Calculated properties

Calculations on RbLiBa2SCl4 in I4/mcm, #140 with r²SCAN yield a net spin moment of 0.00 μB per atom.
Calculations on Au3SbS3 in R3c, #161 with r²SCAN yield a net spin moment of 0.00 μB per atom.
With GGA-PBE, we obtain for Sc2H in Pn-3m, #224 a net spin moment of 0.00 μB per atom.
Calculations on K2Cu2TiS4 in P4_2/mcm, #132 with GGA-PBE yield a net spin moment of 0.00 μB per atom.
In the lab, LaCo5 (P6/mmm) shows a saturation moment per atom of 1.41 μB (4.2 K, magnetization). Calculations on CaCu5-type LaCo5 with r²SCAN yield a net spin moment of 1.32 μB per atom.
With GGA-PBE, we obtain for CaMg2NiO4 in P4/mmm, #123 a net spin moment of 0.00 μB per atom.
Calculations on NaGdTi2O6 in Pmn2_1, #31 with r²SCAN (remark: the magnetic order is undecided) yield a net spin moment of 0.70 μB per atom.
With HSEsol, we obtain for BiCuS2 in Pnma, #62 a net spin moment of 0.00 μB per atom.
With r²SCAN, we obtain for fluorite-type strontium chloride a net spin moment of 0.00 μB per atom.
Calculations on CsNaCoI4 in Pnma, #62 with r²SCAN+rVV10 yield a net spin moment of 0.00 μB per atom.
Calculations on K3YIr2O9 in P-3m1, #164 with r²SCAN yield a net spin moment of 0.00 μB per atom.
Calculations on GeAs4Te7 in C2/m with optB86b-vdW yield a net spin moment of 0.00 μB per atom.
Calculations on UVO5 in Pma2, #28 with r²SCAN+rVV10 yield a net spin moment of 0.00 μB per atom.
Calculations on K2FeAuF6 in Fm-3m, #225 with r²SCAN+U yield a net spin moment of 0.00 μB per atom.
With GGA-PBE, we obtain for BaMnAgSb2 in I-4m2, #119 a net spin moment of 0.80 μB per atom.
Calculations on GdOBr in P4/nmm with r²SCAN+rVV10 yield a net spin moment of 0.00 μB per atom.
With GGA-PBE, we obtain for half-Heusler CoMnTe a net spin moment of 1.33 μB per atom.
Calculations on UO2Br in Cmcm, #63 with r²SCAN+rVV10 yield a net spin moment of 0.00 μB per atom.
With r²SCAN+rVV10, we obtain for CsBr2F in Amm2, #38 a net spin moment of 0.00 μB per atom.
With r²SCAN, we obtain for GdPd2PtB in P4mm, #99 a net spin moment of 0.00 μB per atom.
With r²SCAN, we obtain for LiCuO2 in P3m1, #156 a net spin moment of 0.00 μB per atom.
Calculations on NaCaSb in Pnma, #62 with r²SCAN+rVV10 yield a net spin moment of 0.00 μB per atom.
Calculations on manganese titanate-II with GGA-PBE yield a net spin moment of 0.00 μB per atom.
Calculations on TiZnGa2 in P4/mmm, #123 with r²SCAN yield a net spin moment of 0.00 μB per atom.